First-principles data

MS2 predicts that Ta3In [P4/mmm] (-1.2% biaxial strain in the (100) plane) has a DOS within ~0.2 eV of EF of 0.565 states/eV per atom, an avg. Fermi velocity vF of 3.615 10⁵ m/s, a strain energy of 4.077 meV atom⁻¹ and a mean in-plane normal stress in the tension-positive convention of -2.747 GPa.
PET-OMAD-S (machine-learned potential) predicts that CsCl-type LiPd [No. 221] has a cell volume per atom of 12.7 A^3/atom. Experimentally, it has a volume of 13.19 Å³/atom (diffraction).
MACE-MPA-0 (machine-learned potential) gives Rh3PtGa2 [P2/m] (+3% biaxial strain in the (001) plane, other dimensions held) a strain energy of 32.21 meV atom⁻¹ and a mean in-plane normal stress in the tension-positive convention of 10.86 GPa.
MACE-MPA-0 (machine-learned potential) predicts that ZnIn2S2Te2 [No. 1] has a formation energy from the elements of -0.51 eV atom⁻¹.
hybrid DFT (HSE06) predicts that ZnAlSiN3 [No. 4] has a calculated min. direct gap of 5.246 eV.
DFT (PBEsol) predicts that Au2HgSiS3Se [No. 8] (remark: doubtful: it relaxed to a cell whose proportions differ from the given one's by over 8%; without LO-TO splitting) has a highest optical phonon frequency at Γ of 491 1/cm.
DFT (LDA) gives B4As3P [No. 8] a cell volume per atom of 12.8 A^3/atom.
hybrid DFT (HSE06) gives intermetallic Pd4PtAg4 [No. 139] (+2% uniaxial strain along [001], other dimensions held) a calculated band-gap energy of 0.00 eV.
PBEsol+D3(BJ) predicts that MgZnGe2As4 [No. 7] has a formation energy from the elements of -0.09 eV atom⁻¹.
DFT (PBEsol) predicts that RbCu3SSe [P3m1] has a cell volume per atom of 25.2 A^3/atom.
HISS predicts that Zn2Hf2BiSb (zinc hafnium bismuth antimonide) [No. 74] has a calculated band-gap energy of 0.00 eV.
DFT (r2SCAN) predicts that ScTiB4 (scandium titanium boride) [No. 191] has a cell volume per atom of 9.2 A^3/atom.